Calculated properties

[DFT-HSE06] Mo2Ru3Ni(11-20) surface (space group P3m1), 5.4 Å film: work function Φ = 4.4 eV
[HSE12] MnCoGa(100) surface (space group I4mm), 5.9 Å film: computed VBM–CBM gap = 0.0 eV
[DFT-r2SCAN] L10 MnAl, niobium substitutional on aluminum, 25% Nb: lattice parameter along the a axis = 3.088 angstrom, unit-cell parameter c = 3.088 angstrom, ⟨dNN⟩ (dopant site, 12-fold coordination) = 2.812 angstrom, ΔV/V (per-atom volumes) = 9.963 %
[MS-B86bl] K2Hf2BrCl5 (space group Amm2) (remark: doubtful: it includes the strain energy of another functional's geometry): alloy formation enthalpy from the P63/mmc parent compounds KHfCl3 and KHfBr3 = -1.821 meV/atom
[DFT-r2SCAN] Cs3NbO8 (space group I-42m), neutral Cs vacancy (8-fold site), 24-atom cell: mean radial displacement of the defect's first coordination shell (positive outward) = 0.048 angstrom, maximum change in position of a host atom = 0.148 angstrom
[DFT-HSE06] Ge7Si5 (space group Pm), neutral germanium vacancy (site 6 of 7), 24-atom cell, Si-rich (remark: doubtful: it includes the strain energy of another functional's geometry): formation energy E_f = 3.9 eV
[DFT-HSE06] Mn2IrPtSn2 (space group P-4m2): near-Fermi-level density of states (DOS, window half-width ≈ 0.4 eV) = 0.479 states/eV per atom, spin polarization ratio near the Fermi energy = -17.61 %, G_VRH = 29.44 GPa, Young's modulus (Voigt–Reuss–Hill average) = 81.39 GPa, highest spin magnetic moment among all atomic sites = 4.408 μ_B, νH = 0.382 [experimental value: MnPt0.5Ir0.5Sn (alloy, cubic half-Heusler, F-43m): ordered moment 3.17 μB (for Mn, 2 K, powder neutron diffraction)]
[DFT-r2SCAN] MnFe3Ni3 (space group R3m): near-Fermi-level density of states (DOS, window half-width ≈ 0.4 eV) = 0.923 states/eV per atom, spin polarization ratio near the Fermi energy = -40.23 %, highest spin magnetic moment among all atomic sites = 2.735 μ_B